1. ordered PbGe₀.₅Sn₀.₅ (space group No. 166): PET-MAD-S 1.6 (machine-learned potential) bulk modulus 41 GPa
2. Ca2 S3 Y1 (space group No. 164): HSE06 (remark: doubtful: it includes the strain energy of another functional's geometry) formation energy -2.27 eV/atom
3. Ba1 Be1 O4 Si1 (space group No. 8): r2SCAN+D3(BJ)-ATM calculated smallest direct gap 5.272 eV
4. PtCu4 (space group I4/m): r²SCAN density of states within about 0.2 eV of the Fermi level 0.307 states/eV per atom
5. LaTeCl (space group Pnma): GW (G0W0 from r2SCAN) calculated band gap 2.03 eV
6. Br2 Cl2 Hg1 Na2 (space group No. 65): PBEsol (remark: doubtful: the cell and its end members may not have kept one structure) energy of mixing from Na2HgBr4 and Na2HgCl4 in the Cmmm structure -14.89 meV/atom
7. Cu4 Sb1 Sn1 (space group No. 123): r2SCAN+SOC density of states within about 0.2 eV of the Fermi level 0.328 states/eV per atom
8. Ge2 Mg2 N3 P1 (space group No. 5): r²SCAN mean distance from P to its 4 nearest neighbours 2.343 Å, mean distance from N to its 4 nearest neighbours 2.022 Å
9. Heusler MnCo₂Si, (001) in-plane biaxial strain of +0.5%: PBEsol density of states within about 0.2 eV of the Fermi level 0.306 states/eV per atom, mean Fermi velocity 5.059 10⁵ m/s, spin polarisation near the Fermi level 98.40 %, largest spin moment on one atom 2.917 μB, energy relative to the unstrained cell 0.499 meV/atom, mean in-plane stress, positive in tension 1.538 GPa [measured: unstrained MnCo2Si (L21, Fm-3m): ordered moment = 3.6 μB (for Mn)]
10. Ag1 Ca1 Cu1 Y1 (space group No. 216): MACE-MPA-0 (machine-learned potential) volume 23.3 Å³/atom
11. NaNCO (space group R3m), at 2.5 GPa: r2SCAN+rVV10 volume 12.5 Å³/atom [measured: NaNCO (R3m) at ambient pressure: volume = 13.93 Å³/atom (diffraction)]
12. Ir1 O3 (space group No. 167): LDA (VWN) calculated band gap 0.00 eV
13. Ag1 Sn1 Sr1 (space group No. 194): MACE-MPA-0 (machine-learned potential) shear modulus (Hill average) 19.70 GPa, Young's modulus (Hill average) 49.10 GPa, elastic constant C11 74.44 GPa, elastic constant C12 29.25 GPa, elastic constant C13 21.30 GPa, elastic constant C33 30.94 GPa
14. Co2 Mg1 P2 (space group No. 139): PBEsol elastic constant C33 316.6 GPa, elastic constant C44 66.79 GPa, Poisson's ratio (Hill average) 0.303, longitudinal speed of sound in a polycrystal 7.026 km/s, transverse speed of sound in a polycrystal 3.735 km/s, elastic Debye temperature 535.9 K
15. Au1 Ca4 Cu1 (space group No. 97): HSE06 lowest optical phonon at the zone centre (negative if imaginary) -33.59 cm⁻¹
16. Ag1 Pd1 Pt1 Ta1 (space group No. 119), at the lattice parameters of TaRhPtPd: PBEsol resistivity at 300 K 47.9 μΩ cm
17. Ba1 Mg1 Mo1 O6 Sr1 (space group No. 216): r²SCAN static dielectric constant 27.8
18. Ag1 La1 Si1 (space group No. 109): HSE06 (remark: doubtful: it includes the strain energy of another functional's geometry) formation energy -0.56 eV/atom
19. Ge4 S4 Se1 Te1 (space group No. 1): r²SCAN shear modulus (Hill average) 5.10 GPa, Young's modulus (Hill average) 12.80 GPa, highest zone-centre vibration of the computed cell 418.5 cm⁻¹, Poisson's ratio (Hill average) 0.256, longitudinal speed of sound in a polycrystal 2.268 km/s, transverse speed of sound in a polycrystal 1.299 km/s
20. Co4 Ga3 Mn1 (space group No. 166), (0001) in-plane biaxial strain of -1.2%: SevenNet-0 (machine-learned potential) lowest optical phonon at the zone centre (negative if imaginary) 111.0 cm⁻¹
21. Ag3 Pt1 (space group No. 221), +1% [001] uniaxial strain: MACE-MPA-0 (machine-learned potential) volume 17.3 Å³/atom
22. Cs1 H4 P2 Rb1 (space group No. 6): HSE06 (remark: doubtful: it includes the strain energy of another functional's geometry) formation energy -0.32 eV/atom
23. Cd3 Hg1 Se3 Te1 (space group No. 8): PBEsol volume 29.7 Å³/atom
24. stannite-type Cu₂HgSnS₄, uniaxial ε_[110] = +2%, ε⊥ = 0: HSE06 calculated band gap 0.67 eV [measured: unstrained Cu2HgSnS4 (I-42m): band gap = 0.9 eV (powder, diffuse reflectance)]
25. Ba1 K2 O7 Ta2 (space group No. 139): r²SCAN electron effective mass 0.46 m_e
26. La4Mg3Ga (space group R-3m): r²SCAN lattice constant a 5.535 Å, lattice constant c 27.20 Å, density 4.820 g/cm³, mean distance to the nearest neighbour 3.310 Å, shortest distance from Mg to its first shell of neighbours 3.299 Å, longest distance from Mg to its first shell of neighbours 4.014 Å
27. O1 Zn1 (space group No. 216), -1.6% [110] uniaxial strain: DD-RSH-CAM calculated smallest direct gap 3.739 eV [measured: unstrained O1 Zn1 (zinc blende, F-43m): band gap = 3.27 eV]
28. InSb-IV (space group Cmcm), +2.4% uniaxial strain along [001]: PBEsol volume 27.4 Å³/atom [measured: unstrained InSb (F-43m): volume = 33.98 Å³/atom (diffraction)]
29. ordered PbSe₀.₈Te₀.₂ (space group No. 166), under 2 GPa pressure: HSE06 calculated band gap 0.72 eV
30. Al1 As3 Sb2 (space group No. 164): HSE06 (remark: doubtful: it includes the strain energy of another functional's geometry) formation energy 0.00 eV/atom
31. Pd2CdZn6 (space group P-62m): MACE-MPA-0 (machine-learned potential) lowest optical phonon at the zone centre (negative if imaginary) 27.97 cm⁻¹
32. Ag1 In1 Se2 (space group No. 166), -0.75% [1-100] uniaxial strain: r2SCAN+rVV10 density of states within about 0.2 eV of the Fermi level 0.227 states/eV per atom, mean Fermi velocity 3.617 10⁵ m/s, energy relative to the unstrained cell 0.313 meV/atom, uniaxial stress, positive in tension -0.604 GPa